Computed values

At the r²SCAN+D4 level, CuC4N2H4Cl2 (C2/m) (at 6 GPa) shows a volume of 9.7 Å³/atom. In experiments on CuC4N2H4Cl2 (C2/m) at ambient pressure, the volume is 11.66 Å³/atom (293 K, diffraction).

According to HISS, TiMo2NbC2 (#6) has a volume of 12.6 Å³/atom.

At the r²SCAN-L level, ZrAuIn (#186) shows a volume of 21.3 Å³/atom.

At the r2SCAN level, ZrO2 (P42/nmc) shows a volume of 11.3 Å³/atom. Measurements on it find a volume of 11.13 Å³/atom (diffraction).

According to r²SCAN+SOC, Ca2ZnAl3 (#166) has a volume of 20.7 Å³/atom.

At the PBEsol level, Cs2MoOF5 (#107) shows a volume of 20.8 Å³/atom.

According to HSE06, RbScTe2 (#194) has a volume of 34.2 Å³/atom.

At the LDA level, AgAuSn4 (#123) shows a volume of 24.6 Å³/atom.

According to r²SCAN+D3(BJ), Hf2SnSSe5 (#156) has a volume of 25.1 Å³/atom.

According to vdW-DF2, Cu4SnPbTe6 (#8) has a volume of 33.5 Å³/atom.

At the r2SCAN level, CaGeO2S (#99) shows a volume of 14.8 Å³/atom.

At the PBEsol level, alpha-SrSiO3 (C2/c) (+2.4% biaxial strain in the (001) plane) shows a volume of 15.2 Å³/atom. As measured, unstrained SrSiO3 (C2/c) has a volume of 14.92 Å³/atom (293 K, diffraction).